Sb21Se74Si5 glass
functional: hybrid DFT (HSE06)
remark: a learned potential made the glass; the network and its density may be an artifact of the potential
computed gap without tail states: 2.163 eV

Pa2RhTl3Se6 in C2/m
functional: hybrid DFT (HSE06)
computed band gap: 0.4 eV

Ba4IrPd in C2/c
functional: r2SCAN+rVV10
energy above hull: 61 meV/atom
cohesive energy: 3.76 eV/atom
states at Fermi level: 0.51 per eV per atom
unenhanced Sommerfeld coefficient: 7.20 mJ/(mol K²)
density: 5.56 g/cm³

rhombohedral AlLaO3, Sr–Sr defect pair (Sr_La–Sr_La)
functional: hybrid DFT (HSE06)
metastable transition level above valence band (0/-1): 0.47 eV
metastable transition level below conduction band (0/-1): 5.00 eV
metastable transition level above valence band (-1/-2): 0.38 eV
metastable transition level below conduction band (-1/-2): 5.08 eV

Ir2Co7Fe in P-1, Ir-193 Moessbauer spectrometry
functional: DFT (r2SCAN)
quadrupole splitting (Ir): -0.24 mm/s
field gradient Vzz (Ir): -1.40 ×10²¹ V/m²
field gradient's asymmetry (Ir): 0.79

Ir2RuCr in Pmm2
functional: r2SCAN+SOC
orbital moments (spins along c, Ru): 0.040 μB
orbital moments (spins along a, Ru): 0.055 μB

RhNi6Co in P4/mmm
functional: r2SCAN+SOC
magnetic anisotropy constant: -0.63 MJ/m³
magnetic anisotropy energy: -0.050 meV per magnetic atom

AlZnSr2 in R3m
functional: r2SCAN+rVV10
field gradient Vzz (Zn): 7.30 ×10²¹ V/m²
field gradient's asymmetry (Zn): 0.00
quadrupole coupling size (Zn): 21.5 MHz
highest NQR line (Zn): 6.46 MHz
field gradient Vzz (Al): 1.84 ×10²¹ V/m²
field gradient's asymmetry (Al): 0.00

α-GeTe in R3m
functional: HSE06+SOC
undoped Seebeck coefficient (300 K): -88 μV/K
undoped Seebeck coefficient (600 K): -9 μV/K
undoped Seebeck coefficient (900 K): -13 μV/K

InAu2Pd9 in P4/mmm
functional: DFT (r2SCAN)
field gradient Vzz (Au): 0.01 ×10²¹ V/m²

palmierite-type V2Ba3O8, based on the r2SCAN crystal structure
functional: G0W0@r2SCAN
computed least direct gap: 6.13 eV
measured: band gap 3.57 eV (powder, UV-vis diffuse reflectance)

Ti4FeS8 in C2/m, neutral missing Ti atom, Ti-rich chemical potentials, position 4i, (x, y, z) = (0.26, 0, 0.01)
functional: DFT (r2SCAN)
remark: ends as Fe on Ti's site beside a vacancy of Fe
formation energy: 3.8 eV

CuPt4Ni4 in I4/mmm
functional: r2SCAN+SOC
orbital moments (spins along c, Ni): 0.026 μB
orbital moments (spins along c, Pt): 0.082 μB
orbital moments (spins along a, Ni): 0.028 μB
orbital moments (spins along a, Cu): -0.006 μB

NiFe in P63/mmc
functional: r2SCAN+SOC
orbital moments (spins along c, Fe): 0.061 μB
orbital moments (spins along a, Fe): 0.053 μB

Rh2Mn4As3 in Amm2
functional: r2SCAN+SOC
magnetic anisotropy constant: 0.35 MJ/m³
magnetic anisotropy energy: 0.075 meV per magnetic atom
magnetic anisotropy field: 1.2 T
magnetic hardness parameter: 0.91
bound on the energy product: 106 kJ/m³

Sr2NiRuO6 in Fm-3m
functional: hybrid DFT (HSE06)
computed band gap: 0.7 eV